Computed values

We ran PBEsol on TaZr<sub>3</sub>Si<sub>3</sub>Ge (Pmm2, no. 25) and found that its atomic volume is 17.3 A^3/atom.

When Cu2In2SnSb (P-4m2) (+1.5% biaxial strain in the (001) plane) is calculated with PBEsol, the atomic volume is 21.7 A^3/atom.

We ran SCAN on NaAu<sub>5</sub> (P6/mmm, no. 191) and found that its atomic volume is 20.3 A^3/atom.

When antiperovskite Ca<sub>3</sub>SnO (Pm-3m, no. 221) is calculated with PBE, the atomic volume is 22.8 A^3/atom. In the lab, Ca3SnO (Pm-3m) shows a volume of 22.59 Å³/atom (diffraction).

We ran PBE on Cd<sub>3</sub>Hg<sub>2</sub>Zn<sub>2</sub>Te<sub>7</sub> (R3m, no. 160) and found that its atomic volume is 34.5 A^3/atom.

When Co<sub>2</sub>CuAl<sub>2</sub> (R-3m, no. 166) (under biaxial strain of -1.2% in the (0001) plane) is calculated with PBE, the atomic volume is 12.5 A^3/atom.

When B2CS (R3m) (at 1.5 GPa) is calculated with LDA, the atomic volume is 8.8 A^3/atom.

When ordered GeSe<sub>0.5</sub>S<sub>0.5</sub> (Pmc2<sub>1</sub>, no. 26) is calculated with rev-vdW-DF2, the atomic volume is 22.3 A^3/atom.

We ran PBE on PdIn (Pm-3m) (+3% biaxial strain in the (001) plane) and found that its atomic volume is 18.4 A^3/atom.

When Pb3ZrTi2O9 (Pm) (-1% uniaxial strain along [010]) is calculated with r2SCAN, the atomic volume is 13.6 A^3/atom.

When Al<sub>3</sub>As<sub>2</sub>Sb (I-4m2, no. 119) is calculated with PET-MAD-S 1.6 (machine-learned potential), the atomic volume is 25.0 A^3/atom.

We ran PET-OMAD-S (machine-learned potential) on beta′-TaRu (initial space group Cmmm) and found that its atomic volume is 15.5 A^3/atom. When TaRu (P4/mmm) is measured, the volume is 15.96 Å³/atom (diffraction).

When Si<sub>3</sub>CGe<sub>2</sub> (P3m1, no. 156) (under biaxial strain of -0.5% in the (10-10) plane) is calculated with PET-OMAD-S (machine-learned potential), the atomic volume is 17.1 A^3/atom.

We ran PET-MAD-S 1.6 (machine-learned potential) on Pb<sub>2</sub>CGe (Cm, no. 8) (under biaxial strain of -3% in the (100) plane) and found that its atomic volume is 23.7 A^3/atom.

When CoPt<sub>2</sub>PdSi<sub>4</sub> (Pm, no. 6) is calculated with PBEsol, the atomic volume is 13.9 A^3/atom.

We ran MACE-MPA-0 (machine-learned potential) on RuCo<sub>3</sub>Cu<sub>2</sub> (Pmmm, no. 47) and found that its atomic volume is 11.9 A^3/atom.

We ran revTPSS on B2 BeTi and found that its atomic volume is 12.4 A^3/atom.

We ran WC on PdCd<sub>2</sub> (I4/mcm, no. 140) and found that its atomic volume is 19.0 A^3/atom.

We ran PET-OMat-S (machine-learned potential) on Ti<sub>6</sub>AgAu (I4/mmm, no. 139) and found that its atomic volume is 17.0 A^3/atom.

We ran PBE on Ga<sub>2</sub>AlAs<sub>3</sub> (P3m1, no. 156) (under biaxial strain of -2.4% in the (10-10) plane) and found that its atomic volume is 23.1 A^3/atom.

When CdWMoO<sub>6</sub> (P-42<sub>1</sub>m, no. 113) is calculated with rev-vdW-DF2, the atomic volume is 12.4 A^3/atom.

When AgCu<sub>2</sub>Sn (P-6m2, no. 187) (under biaxial strain of +1.6% in the (0001) plane) is calculated with PET-OMAD-S (machine-learned potential), the atomic volume is 17.5 A^3/atom.

We ran PBE on MnFePtNi (P4mm) (remark: not the ground state) and found that its atomic volume is 13.4 A^3/atom.

When BiOF (bismuthyl fluoride) (R-3m, no. 166) (under biaxial strain of -1.2% in the (0001) plane) is calculated with PBEsol, the atomic volume is 15.1 A^3/atom. Measurements on unstrained BiOF (P4/nmm) find a volume of 14.66 Å³/atom (diffraction).

We ran PBEsol on PbSiGe<sub>2</sub> (P-4m2, no. 115) (P-4m2 ordering) and found that its atomic volume is 25.9 A^3/atom.

When TaVO5 (Pmn21) (-3% biaxial strain in the (100) plane) is calculated with PBE, the atomic volume is 12.8 A^3/atom. Measurements on unstrained TaVO5 (Pnma) find a volume of 16.19 Å³/atom (diffraction).

When CSn<sub>3</sub>O<sub>8</sub> (R3m, no. 160) is calculated with MACE-MPA-0 (machine-learned potential), the atomic volume is 23.1 A^3/atom.

When 2H-stannic sulfide (under biaxial strain of -1.6% in the (0001) plane) is calculated with PBE+D3(BJ), the atomic volume is 22.1 A^3/atom.

We ran PBE on CrMoC<sub>2</sub> (R-3m, no. 166) (under biaxial strain of +2% in the (0001) plane) and found that its atomic volume is 9.8 A^3/atom.

When Ta4N5 (I4/m) (+1% biaxial strain in the (110) plane) is calculated with SevenNet-l3i5 (machine-learned potential), the atomic volume is 11.5 A^3/atom.

We ran PBE on rock salt germanium(II) sulfide and found that its atomic volume is 20.0 A^3/atom. As measured, GeS (Pnma) has a volume of 20.48 Å³/atom (diffraction).

When Fe<sub>2</sub>PtNi (Pmmm, no. 47) (under biaxial strain of -1.6% in the (010) plane) is calculated with MACE-MPA-0 (machine-learned potential), the atomic volume is 12.7 A^3/atom.